crystal  symmetry  case  functional  remark  result  lab value
V4GaS8  F-43m  -  PBEsol  -  mean density of states in a window of roughly ±0.4 eV centred on E_F 0.513 states/eV per atom; spin polarization around the Fermi energy 5.28 %; maximum atom-resolved spin moment 1.069 μ_B  V4GaS8 (rhombohedral lacunar spinel, R3m): ordered moment 0.22 μB (for V, 1.5 K, powder neutron diffraction)
cubic LaH3  -  uniaxially strained by +1% along [110]  PBEsol  doubtful  mean density of states in a window of roughly ±0.2 eV centred on E_F 0.036 states/eV per atom  -
MoAs  I4_1md  -  MACE-MPA-0 (machine-learned potential)  -  mean atomic volume 15.9 A^3/atom  -
TiPt2NiSi4  Pm  uniaxially strained by +2.25% along [010]  BLYP  -  mean density of states in a window of roughly ±0.2 eV centred on E_F 0.554 states/eV per atom  -
La3Si2  P4/mbm  -0.8% biaxial strain in the (001) plane  r2SCAN  -  mean atomic volume 27.9 A^3/atom  -
BiSe2  C2/m  -  vdW-DF-cx  doubtful: it includes the strain energy of another functional's geometry  ΔE_f -0.30 eV/atom  -
Ni4Si3Ge  Pm  biaxial ε_∥ = -1.5%, (010) plane  PBEsol  -  mean density of states in a window of roughly ±0.2 eV centred on E_F 0.272 states/eV per atom  -
SnZn2O3  Imm2  -  PW91  doubtful: it includes the strain energy of another functional's geometry  ΔE_f -1.40 eV/atom  -